Within HSE06 hybrid DFT, ZnIn2S4 (R3m) is found to have a calculated bandgap energy of 1.08 eV. Experiment gives ZnIn2S4 (hexagonal, P63mc) a band gap of 2.4 eV (powder, UV-vis diffuse reflectance).

Mg2SnGeN4 (Pmn21) was studied in r²SCANh, where its calculated bandgap energy equals 2.69 eV.

Within DD-RSH-CAM, Li2O (Pnma) is found to have a calculated bandgap energy of 9.72 eV. As measured, Li2O (Fm-3m) has a band gap of 8.0 eV.

Within HSE06 hybrid DFT, Sr3Ge2O7 (I4/mmm) is found to have a calculated bandgap energy of 3.42 eV.

Sr4Zr3O10 (Fmm2) was studied in HSE06 hybrid DFT, where its calculated bandgap energy equals 4.85 eV.

Ag4SnSe5 (P1) (no spin) was studied in optB86b-vdW, where its calculated bandgap energy equals 0.17 eV.

Within DD-RSH-CAM with spin-orbit coupling, Cs2WO4 (Pnma) is found to have a calculated bandgap energy of 8.87 eV.

Within r2SCAN meta-GGA, Pt2MnAl (I4/mmm) is found to have a calculated bandgap energy of 0.00 eV.

Within HSE06 hybrid DFT, ErSiO (R-3m) (remark: 4f levels left out) is found to have a calculated bandgap energy of 1.22 eV.

Within r²SCAN+U, ErCrTeO6 (P-31c) (remark: 4f levels left out) is found to have a calculated bandgap energy of 3.19 eV.

Na2TiTeO6 (R3) was studied in r²SCANh, where its calculated bandgap energy equals 4.20 eV.

Within r²SCAN+rVV10, KCd2Br5 (P21/m) is found to have a calculated bandgap energy of 3.14 eV.

Ag2Al2Te3Se (C2) was studied in G0W0 with spin-orbit coupling, where its calculated bandgap energy equals 2.17 eV.

Within r²SCAN+U, La2NiTiO6 (P21/c) is found to have a calculated bandgap energy of 3.50 eV.

Within HSE06 hybrid DFT, orthorhombic CrVO4 (Cmcm) is found to have a calculated bandgap energy of 3.87 eV. As measured, it has a band gap of 2.62 eV (orthorhombic CrVO4-type (phase III), powder, 300 K, optical absorption).

Within HSE06+D3, AgSb4Te7 (P-3m1) is found to have a calculated bandgap energy of 0.00 eV.

SnP2S6 (R3) was studied in HSE06 hybrid DFT, where its calculated bandgap energy equals 2.16 eV. Measurements on SnP2S6 (R3) find a band gap of 2.3 eV (layered rhombohedral R3, single crystal, UV-Vis-NIR transmission).

wurtz-stannite Cu2MgSiSe4 was studied in DD-RSH-CAM with spin-orbit coupling, where its calculated bandgap energy equals 2.75 eV.

HfSiO4 (Cmmm) was studied in HSE06 hybrid DFT, where its calculated bandgap energy equals 3.52 eV. Experiment gives HfSiO4 (amorphous) a band gap of 6.0 eV.

Within r2SCAN meta-GGA, Hf3CSb (Pm-3m) is found to have a calculated bandgap energy of 0.00 eV.

Mg3Nb2O8 (C2/m) was studied in HSE06 hybrid DFT, where its calculated bandgap energy equals 4.32 eV.

Within HSE06+D3, IOF3 (P2_12_12_1) is found to have a calculated bandgap energy of 5.01 eV.

Fe6Si2B (P-62m) was studied in r2SCAN meta-GGA, where its calculated bandgap energy equals 0.00 eV.

Sr2Ge3O8 (C2/m) was studied in HSE06 hybrid DFT, where its calculated bandgap energy equals 4.70 eV.